LDA run on magnesium titanium oxide MgTiO3 (C2/m, monoclinic), (001) face, 11.8 Å film (remark: doubtful: it includes the strain energy of another functional's geometry) finished: surface formation energy = 0.93 J/m^2
PBEsol run on Ti-V-Mn-Co compound TiVMnCo (P4mm, tetragonal) finished: lattice parameter a = 2.898 Å, cell length c = 5.767 Å, ρ_calc = 7.290 g/cm³, mean NN distance = 2.483 Å, shortest interatomic distance d_min = 2.446 Å
r2SCAN run on Na2ZnSiO4 (Pc, monoclinic) finished: ρ_calc = 3.388 g/cm³, mean NN distance = 1.835 Å, lattice parameter a = 5.234 Å, unit cell dimension b = 5.449 Å, cell length c = 8.718 Å, β (conventional cell) = 126.7 degrees [experiment: density = 3.4 g/cm³ (single crystal), a = 5.24 Å (diffraction, on the paper's own axes)]
HSE06@PBE run on wurtzite GaN (P63mc), (10-10) surface, 8.3 Å film finished: computed minimum direct band gap = 2.832 eV [experiment: bulk GaN (wurtzite, P63mc): band gap = 3.42 eV]